rVV10 predicts that ordered In₀.₅Ga₀.₅BiS [Cm, #8] has an average volume per atom of 29 Å^3/atom. LDA gives Co₂MnSn [Fm-3m, #225] ((001) biaxial strain, ε = -3%) an average volume per atom of 12 Å^3/atom. Measurements on unstrained Co2MnSn (Fm-3m) find a volume of 13.57 Å³/atom (diffraction). PBEsol predicts that GaPtTa [F-43m, #216] has a calculated band-gap energy of 1.0 eV. WC predicts that ordered K₀.₅Na₀.₅ZnSb [P-3m1, #164] has a direction-averaged hole mass m_h (harmonic mean) of 0.099 m_e. PBEsol predicts that HfNb5 [Cmmm] has an average volume per atom of 18 Å^3/atom. PET-MAD-S 1.6 (machine-learned potential) predicts that BC₄CuN₄ [P-43m, #215] has an average volume per atom of 16 Å^3/atom. PBEsol predicts that ordered In₀.₇₅Ga₀.₂₅Se₀.₂₅S₀.₇₅ [Pm, #6] (remark: doubtful: it relaxed to a cell whose proportions differ from the given one's by over 8%) has a ΔE_f of -0.5 eV atom⁻¹. BEEF-vdW predicts that A15 IrTi₃ [Pm-3n, #223] has an average volume per atom of 16 Å^3/atom. As measured, IrTi3 (Pm-3n) has a volume of 15.71 Å³/atom (diffraction).